Simulation summary

crystal & space group & functional & V/N [Å³ per atom] & measured \\
\hline
Fe1 Ir1 Mn1 Si1 & F$\bar{4}$3m & r²SCAN & 12.4 & - \\
Br15 C4 Pr10 & P$\bar{1}$ & r²SCAN+rVV10 & 29.6 & - \\
As1 Na3 & P6$_{3}$cm & r²SCAN & 24.7 & As1 Na3 (P63/mmc): volume = 25.17 Å³/atom (diffraction) \\
Ce1 Cl7 Li3 & Cm & r²SCAN+rVV10 & 24.3 & - \\
Fe3GaSi2 & P6/mmm & r²SCAN & 13.5 & - \\
Co3AsO8 & C2/m & r²SCAN+U & 10.3 & - \\
Hf3 In2 Ti3 & Pmmm & r²SCAN & 20.0 & - \\
Cs1 Rb1 S1 Si1 Te2 & C2/m & r²SCAN+rVV10 & 39.1 & - \\
Cu2 Ga1 Mn1 & Fm$\bar{3}$m & r²SCAN & 12.9 & - \\
C$_{18}$H$_{14}$AuCl$_{2}$PSe & P$\bar{1}$ & r²SCAN+rVV10 & 11.8 & - \\
Cu2 Nb1 O8 Sm1 Sr2 & I4/mcm & r²SCAN+U & 12.5 & - \\
Fe1 Sc4 Zn1 & C2/c & r²SCAN & 20.6 & - \\
Ag1 Pd2 Pt3 & P$\bar{3}$m1 & r²SCAN & 15.4 & - \\
Sr5Ca4Mg2 & Pbam & r²SCAN & 45.3 & - \\
Co3 Cu2 La1 & P6/mmm & r²SCAN & 14.9 & - \\
Br6 Ho1 Rb1 Sn1 & P312 & r²SCAN+rVV10 & 37.9 & - \\